First-principles data

With optB88-vdW, we obtain for PdCuSnBi (space group No. 156) a density of states within about 0.4 eV of the Fermi level of 0.437 states/eV per atom.
Calculations on HfZrCN (space group C2/m) (1 + 1 superlattice) with PBEsol+SOC yield a density of states within about 0.4 eV of the Fermi level of 0.237 states/eV per atom.
Calculations on SnPbSi2CGe3 (space group No. 25) ((1+1) SL) with PBE yield a density of states within about 0.4 eV of the Fermi level of 0.326 states/eV per atom.
Calculations on Mn2NiCuSb2 (space group No. 115) with SCAN yield a density of states within about 0.4 eV of the Fermi level of 0.229 states/eV per atom, a spin polarisation near the Fermi level of 41.49 % and a largest spin moment on one atom of 4.094 μB.
With r2SCAN, we obtain for WAs (space group No. 186) a density of states within about 0.4 eV of the Fermi level of 0.928 states/eV per atom.
With TPSS, we obtain for NaTi2O3 (space group No. 164) (remark: doubtful: the average over energy may be far from the value at the Fermi level itself, and can even change the other way) a density of states within about 0.4 eV of the Fermi level of 0.338 states/eV per atom.
Calculations on TaMoN2 (space group P-6m2) with PW91 yield a density of states within about 0.4 eV of the Fermi level of 0.434 states/eV per atom.
Calculations on HfZrTi2Ge4 (space group No. 25) ((2+2) SL) with PBE yield a density of states within about 0.4 eV of the Fermi level of 0.540 states/eV per atom.
Calculations on CaFeO2 (space group P4/mmm) with PBEsol yield a density of states within about 0.4 eV of the Fermi level of 0.435 states/eV per atom, a spin polarisation near the Fermi level of -56.69 % and a largest spin moment on one atom of 2.628 μB.
With r2SCAN, we obtain for LiLaCdSbAs (space group No. 47) ((2+2) SL) a density of states within about 0.4 eV of the Fermi level of 0.325 states/eV per atom.
With PBE, we obtain for Fe2Co2N (space group No. 123) a density of states within about 0.4 eV of the Fermi level of 1.019 states/eV per atom, a spin polarisation near the Fermi level of -50.59 % and a largest spin moment on one atom of 2.370 μB.
When Co (P63/mmc) is measured, the plasma energy is 3.97 eV (Drude fit by eye to infrared optical constants) and the product of resistivity and mean free path is 12.2 10⁻¹⁶ Ω m² (film, by Fuchs' model, Fuchs-Sondheimer fit of resistivity against thickness). When Co (cubic close-packed (fcc), nanocrystalline, Fm-3m) is measured, the ordered moment is 1.8 μB (film, 21.6 nm, for Co, 300 K, SQUID magnetometry). Calculations on face-centered cubic cobalt with PBE yield a density of states within about 0.4 eV of the Fermi level of 1.153 states/eV per atom, a spin polarisation near the Fermi level of -68.08 %, a largest spin moment on one atom of 1.643 μB, a Drude plasma energy (mean over directions) of 7.423 eV and a resistivity times mean free path, ρλ (mean over directions) of 4.570 10⁻¹⁶ Ω m².